Calculated properties

Task: estimate the PBEsol result for monoclinic InGaAl4P2As4 in Cm.
Answer: lowest optical phonon at the zone centre (negative if imaginary) 63.22 cm⁻¹, mean electronic relative permittivity 10.14 and long-wavelength refractive index (mean over directions) 3.184

Q: What does r2SCAN+D4 give for tetragonal SiS2 in I-42d?
A: The volume is 21.7 Å³/atom.
When it is measured, the volume is 21.34 Å³/atom (diffraction).

Task: estimate the HSE06 result for tetragonal SrScSb in I4/mmm.
Answer: volume 30.3 Å³/atom

Task: estimate the HSE06 result for Al3As2Sb in Imm2 (+4.5% biaxial strain in the (010) plane, other dimensions held).
Answer: calculated smallest direct gap 1.525 eV

Q: What does PBEsol give for monoclinic CaZnP in C2/m (+3% uniaxial strain along [010], other dimensions held) (remark: without LO-TO splitting)?
A: The highest zone-center phonon is 282 cm-1.

Q: What does r2SCAN give for tetragonal MgAu2O4 in I4_1/a?
A: The hole mass (harmonic mean over directions) is 0.889 m_e.

Q: What does HSE06 give for tetragonal LaMn2AlGaGe in P4mm (remark: doubtful: it relaxed to a cell whose proportions differ from the given one's by over 8%)?
A: The calculated band gap is 0.00 eV.

Q: What does PBEsol give for HfZrTi8Mn2 in P-1?
A: The bulk modulus is 130 GPa.

Task: estimate the PBEsol result for rhombohedral ThOsH6 in R-3m (+3% biaxial strain in the (10-10) plane).
Answer: calculated band gap 1.89 eV

Task: estimate the PBEsol result for rhombohedral Na2Li2CaP2 in R-3m (on the lattice of Na2Li2SrP2) (remark: doubtful).
Answer: mean electronic relative permittivity 8.053 and long-wavelength refractive index (mean over directions) 2.838

Q: What does PBEsol give for rhombohedral KHSe in R3m (remark: without LO-TO splitting)?
A: The highest zone-center phonon is 2255 cm-1.

Q: What does HSE06+D3(BJ) give for trigonal Ga8TeSe7 in P3m1?
A: The calculated band gap is 1.48 eV.

Q: What does r2SCAN give for tetragonal Ba2PoTe in P4/mmm?
A: The mean electronic relative permittivity is 5.643 and the long-wavelength refractive index (mean over directions) is 2.376.

Task: estimate the HSE06 result for hexagonal TiAg3 in P6_3/mmc (+1% biaxial strain in the (0001) plane) (remark: doubtful).
Answer: energy relative to the unstrained cell 1.923 meV/atom and mean in-plane stress, positive in tension 1.762 GPa

Q: What does PBEsol give for CaPd3B in P4mm (+4.5% shear strain between [001] and [110])?
A: The lowest optical phonon at the zone centre (negative if imaginary) is 114.1 cm⁻¹.

Q: What does PBEsol give for Ca2AsSb2 in Immm?
A: The density of states within about 0.2 eV of the Fermi level is 0.277 states/eV per atom.

Task: estimate the TPSSh result for tetragonal Au2CdSiTe4 in I-4 (on the lattice of Au2ZnSiTe4).
Answer: calculated band gap 0.61 eV

Task: estimate the LDA result for CeAu2Al in Fm-3m (on the lattice of CeAu2In).
Answer: magnetic moment 0.12 μB/atom

Task: estimate the WC result for trigonal LiSrCuF6 in P312 (+0.75% uniaxial strain along [1-100]).
Answer: magnetic moment 0.22 μB/atom

Task: estimate the LDA result for orthorhombic Sn4SSe2Te in Cmmm.
Answer: formation energy -0.48 eV/atom

Task: estimate the r2SCAN result for rhombohedral Al2S3 in R-3 (remark: doubtful: two programs disagree under PBEsol).
Answer: mean lattice thermal conductivity at 300 K 6.662 W/(m K), lattice thermal conductivity across the c axis at 300 K 7.281 W/(m K) and mean lattice thermal conductivity at 300 K with a single isotope of each element 6.680 W/(m K)

Task: estimate the r2SCAN result for orthorhombic TaWTi2Si4 in Pmm2.
Answer: density of states within about 0.2 eV of the Fermi level 0.432 states/eV per atom

Task: estimate the PBEsol result for 10H-ZnS (-2.4% biaxial strain in the (0001) plane) (remark: without LO-TO splitting).
Answer: highest zone-center phonon 352 cm-1
When unstrained ZnS (F-43m) is measured, the highest zone-centre phonon is 277 cm⁻¹ (Raman scattering at room temperature).

Task: estimate the r2SCAN result for monoclinic Si4GeSn3 in Cm.
Answer: lattice constant a 8.343 Å, lattice constant b 8.280 Å, lattice constant c 5.921 Å, density 4.394 g/cm³, mean distance to the nearest neighbour 2.488 Å and β of the conventional cell 90.15 °